When CoNi5Cu2 (Pm) is calculated with DFT-PBEsol, the theoretical bandgap is 0.0 eV.

When BiSbTe3 (R3m, no. 160) is calculated with optB86b-vdW (remark: doubtful: the gap is so narrow that the bands may be crossed or inverted), the theoretical bandgap is 0.1 eV.

When NaLi3Cu4O4 (Imm2, no. 44) is calculated with PBEsol+U, the theoretical bandgap is 1.7 eV.

When a (010) film of PtSi (about 7 Å thick) is calculated with DFT (r2SCAN), the theoretical bandgap is 0.0 eV.

When CdZnTe2(11-20) (P3m1, no. 156) (slab thickness = 8.8 Å) is calculated with DFT (LDA), the theoretical bandgap is 1.8 eV.

When HfTiVN3(11-20) (P3m1, no. 156) (slab thickness = 9.2 Å) is calculated with r2SCAN+rVV10 (remark: doubtful), the theoretical bandgap is 0.0 eV.

When In2GaN3(11-20) (P3m1, no. 156) (slab thickness = 5.1 Å) is calculated with DFT-PBEsol, the theoretical bandgap is 0.6 eV.

We ran DFT-PBEsol on TiMoAlC(11-20) (P-3m1, no. 164) (slab thickness = 6.0 Å) and found that its theoretical bandgap is 0.0 eV.

We ran RPBE+D3 on beta-Ge3N4 and found that its theoretical bandgap is 2.2 eV.

When In2AlP2As (Cm) is calculated with PBE0@PBE, the theoretical bandgap is 2.3 eV.

When the (100) surface of ZrO2 (P42/nmc) (10.8 Å film) is calculated with HSE06@PBE, the theoretical bandgap is 5.5 eV. In experiments on bulk ZrO2 (tetragonal, P42/nmc), the band gap is 5.8 eV.

We ran HSE06@PBE on a 2D sheet of Sn6TeSSe10 and found that its theoretical bandgap is 1.2 eV.

When BeZnO2(11-20) (P3m1, no. 156) (slab thickness = 8.9 Å) is calculated with GLLB-SC, the theoretical bandgap is 4.7 eV.

When a (010) slab of Ti2SiGe (thickness: approx. 7 Å, indexing: ordered cell, substitution: Pt for outermost Ge) is calculated with DFT (r2SCAN), the theoretical bandgap is 0.0 eV.

We ran hybrid DFT (HSE06) on Ba2ZnWO6 (Fm-3m) and found that its theoretical bandgap is 4.0 eV.

We ran DFT (r2SCAN) on 4H-SiC(10-10) (P63mc, no. 186) (hydrogen-terminated film, 8.0 Å thick) and found that its theoretical bandgap is 3.2 eV. In the lab, bulk SiC (4H, P63mc) shows a band gap of 3.26 eV (below 5 K).

We ran HSEsol on a sheet of InS and found that its theoretical bandgap is 2.9 eV.

We ran DFT (r2SCAN) on α-WO3(100) (P4/ncc, no. 130) (slab thickness = 5.2 Å) and found that its theoretical bandgap is 3.2 eV. When bulk WO3 (monoclinic, P21/c) is measured, the band gap is 2.8 eV.

We ran HSE03 on a 2D sheet of Sb2SeTe2 (R3m, no. 160) (3 layers thick) and found that its theoretical bandgap is 0.3 eV. Experimentally, bulk Sb2SeTe2 (R-3m) has a band gap of 0.34 eV (296 K, optical transmission).

When the (001) surface of MoFe2B4 (Immm) (6.3 Å film) is calculated with DFT (LDA), the theoretical bandgap is 0.0 eV.

We ran PBE0+D3(BJ)-ATM on Mg2GeO4 (I-42d, no. 122) and found that its theoretical bandgap is 5.9 eV. When Mg2GeO4 (spinel, Fd-3m) is measured, the optical gap is 5.1 eV (film, spectroscopic ellipsometry).

When a 2D sheet of SnSb2Te4 (R-3m, no. 166) (2 layers thick) is calculated with rev-vdW-DF2, the theoretical bandgap is 0.3 eV.

When TaNO(110) (C2/m, no. 12) (slab thickness = 3.7 Å) is calculated with DFT (LDA), the theoretical bandgap is 2.2 eV. In the lab, bulk TaNO (C2/m) shows an optical gap of 2.15 eV (roughly, at an unstated temperature).

We ran DFT-PBE on a (111) slab of Pd (thickness ≈ 13 Å, Pt substituted for the outermost Pd) and found that its theoretical bandgap is 0.0 eV.